Computed values

With DFT-PBEsol, we obtain for D019 Co₃Pt (P6₃/mmc, no. 194) (FM configuration) a density of electronic states g(E) within roughly 0.2 eV on either side of the Fermi level of 0.708 states/eV per atom, a near-EF spin polarization of -51.36 % and a highest spin magnetic moment among all atomic sites of 1.743 μB.
Calculations on Mo3IrN (Pm-3m) (on the lattice of Cr3IrN) with hybrid DFT (HSE06) yield a calculated VBM–CBM gap of 0.00 eV.
With DFT-PBEsol, we obtain for Sn2Si2CGe3 (Cmm2) (+1.5% shear strain between [001] and [010]) a density of electronic states g(E) within roughly 0.2 eV on either side of the Fermi level of 0.207 states/eV per atom, a strain energy per atom of 0.633 meV atom⁻¹ and a shear component of the stress tensor of 0.626 GPa.
Calculations on hexagonal TiCu₂Al (P6₃/mmc, no. 194) with EAM (force field) yield a V/N of 15.5 Å³/atom. Experimentally, TiCu2Al (Fm-3m) has a volume of 13.66 Å³/atom (diffraction).
With TASK, we obtain for Ag4C4N4Te3S (Pm) a calculated VBM–CBM gap of 2.46 eV.
With r²SCAN+SOC, we obtain for tetragonal Y₄Au₃Zn (P4/mmm, no. 123) (biaxial ε∥ = -1%, (001) plane) a density of electronic states g(E) within roughly 0.2 eV on either side of the Fermi level of 0.549 states/eV per atom, a strain energy per atom of 1.826 meV atom⁻¹ and an average in-plane stress (tensile positive) of -1.345 GPa.
Calculations on tetragonal CaMg₂BN₃ (I4/mmm, no. 139) with PET-OMAD-S (machine-learned potential) yield a minimum optical phonon frequency ω_min at the Γ point (imaginary modes negative) of 127.7 cm^-1.
Calculations on orthorhombic TiCoSi (Pnma, no. 62) (uniaxial [100] strain of -1%) with LAK yield a density of electronic states g(E) within roughly 0.4 eV on either side of the Fermi level of 0.692 states/eV per atom.
Calculations on rhombohedral Pb₇S₆Se (R-3, no. 148) with B3PW91 yield a calculated smallest direct gap of 1.393 eV.
Calculations on orthorhombic Gd₂NiZn₃ (Pmm2, no. 25) (uniaxial [010] strain of -0.75%) with DFT (r2SCAN) yield a density of electronic states g(E) within roughly 0.2 eV on either side of the Fermi level of 0.692 states/eV per atom, a near-EF spin polarization of 13.06 % and a highest spin magnetic moment among all atomic sites of 6.921 μB.
With DFT (r2SCAN), we obtain for orthorhombic Fe₃C₂ (Cmcm, no. 63) (remark: doubtful) a formation energy per atom of 0.30 eV per atom.
With DFT (LDA), we obtain for tetragonal Bi₂AsSeCl (I-4m2, no. 119) a density of electronic states g(E) within roughly 0.2 eV on either side of the Fermi level of 0.128 states/eV per atom.
With r²SCAN+rVV10, we obtain for monoclinic chromium selenide bromide (CrSeBr) (C2/m, no. 12) a crystallographic density Dx of 5.002 g cm⁻³, a mean nearest-neighbour distance of 2.520 Å, a unit cell dimension a of 13.64 Å, a unit-cell edge length b of 3.611 Å, a lattice parameter c of 6.388 Å and a lattice parameter β (conventional cell) of 117.2 °.
Calculations on ZrTa4Mo (Amm2) (+3% biaxial strain in the (010) plane) with CHGNet 0.3.0 (machine-learned potential) yield a strain energy per atom of 11.62 meV atom⁻¹ and an average in-plane stress (tensile positive) of 3.385 GPa.
Calculations on Pt2CuAl (P2/m) with EAM (force field) (remark: doubtful: it relaxed to a cell whose proportions differ from the given one's by over 8%) yield a V/N of 14.0 Å³/atom.
Calculations on Hf6RuRh (I4/mmm) with PBEsol+DMFT yield a largest paramagnetic-state d-shell local moment at long times of 0.103 μB, a largest unscreened (instantaneous) d-shell local moment of 1.468 μB and a m*/m_band of 1.031.
Calculations on tetragonal Ti₂MnPt₂CuSn₂ (P-4m2, no. 115) with DFT (r2SCAN) (remark: doubtful) yield a density of electronic states g(E) within roughly 0.2 eV on either side of the Fermi level of 0.533 states/eV per atom, a near-EF spin polarization of -46.46 %, a Hill-averaged shear modulus GH of 36.97 GPa, a VRH-averaged elastic modulus E of 102.2 GPa, a C11 of 198.1 GPa and a C12 of 96.36 GPa.
With TPSS, we obtain for antiperovskite Sc3InN (Pm-3m) (+1.5% uniaxial strain along [001]) a reflectivity at 589 nm of 50.73 %, a refractive index n (λ = 589 nm) of 4.029, an imaginary part of the refractive index at 589 nm of 2.723, a refractive index n (λ = 193 nm) of 1.123 and an imaginary part of the refractive index at 193 nm of 1.995.
With DFT-PBEsol, we obtain for orthorhombic Sr₂ScBiSn₂O₉ (Cmmm, no. 65) a formation energy per atom of -2.28 eV per atom.
With mBEEF, we obtain for tetragonal Zn₂SiTe₄ (I-42m, no. 121) a V/N of 31.5 Å³/atom.
With SCAN, we obtain for tetragonal WSbBi (I4/mmm, no. 139) (uniaxial [001] strain of +1.6%) a calculated VBM–CBM gap of 0.00 eV.
With r²SCAN+rVV10, we obtain for monoclinic HfNbSe₂Te₂ (C2/m, no. 12) (biaxial ε∥ = -1%, (100) plane) a density of electronic states g(E) within roughly 0.2 eV on either side of the Fermi level of 0.458 states/eV per atom, a strain energy per atom of 2.077 meV atom⁻¹ and an average in-plane stress (tensile positive) of -1.192 GPa.
With DFT (r2SCAN), we obtain for monoclinic Ti₈CdCu₃ (C2/m, no. 12) (uniaxial [001] strain of -1.2%) a density of electronic states g(E) within roughly 0.4 eV on either side of the Fermi level of 0.771 states/eV per atom, a strain energy per atom of 0.674 meV atom⁻¹ and a stress along the uniaxial loading direction (positive for tension) of -1.004 GPa.
With HSE12s, we obtain for Mn5Fe (Cmmm) a net magnetization of 4.26 μB/atom.